Calculations on the sodium nickel palladium oxide Na3NiPd3O8 [#12] with HSE06 yield a theoretical minimum direct band gap of 1.81 eV.

Calculations on Na2AsH [#107] with r2SCAN yield a theoretical minimum direct band gap of 1.49 eV.

With HSE06, we obtain for AuPaCl6 [P-1] a theoretical minimum direct band gap of 3.24 eV, a theoretical Eg (with SOC) of 2.97 eV and a theoretical Eg^dir (with SOC) of 2.97 eV.

With HSE06, we obtain for B2 strontium monotelluride a theoretical minimum direct band gap of 1.06 eV, a theoretical Eg (with SOC) of 1.05 eV and a theoretical Eg^dir (with SOC) of 1.05 eV. Measurements on SrTe (Fm-3m) find a smallest direct gap of 3.6 eV (optical spectroscopy).

Calculations on Li6Ho(BO3)3 [P21/c] with HSE06 (remark: 4f levels left out) yield a theoretical minimum direct band gap of 6.59 eV.

With HSE06, we obtain for CmF3 [#194] a theoretical minimum direct band gap of 7.53 eV and a theoretical Eg (with SOC) of 6.42 eV.

Calculations on Fr2NpO2Br4 [#14] with r2SCAN+rVV10 yield a theoretical minimum direct band gap of 1.38 eV and a theoretical Eg (with SOC) of 1.03 eV.

With r2SCAN+rVV10, we obtain for C12H12N2O8S [#2] a theoretical minimum direct band gap of 2.95 eV.